Computed values

At the GGA-PBE level, EuCd₂As₂(0001) [P-3m1, #164] (14.5 Å thin film) shows a surface energy per unit area of 0.41 J m⁻². According to MACE-MPA-0 (machine-learned potential), Mo substituting for Cr in CrCo2Al [Fm-3m] (1 in 8) has a substitution energy E_sub of 0.27 eV. According to GGA-PBE, VAlO₃(0001) [R-3, #148] (18.2 Å thin film) has a workfunction of 3.10 eV. Experimentally, undoped GaP0.5As0.5 (alloy, F-43m) has a band gap of 2.0 eV (300 K). According to rSCAN, a neutral native phosphorus interstitial (Pᵢ) in ordered GaP₀.₅As₀.₅ [R3m, #160] (supercell size: 32 atoms) has a theoretical largest energy gap near the Fermi level of 0.748 eV and a theoretical HOMO-LUMO gap of 0.000 eV.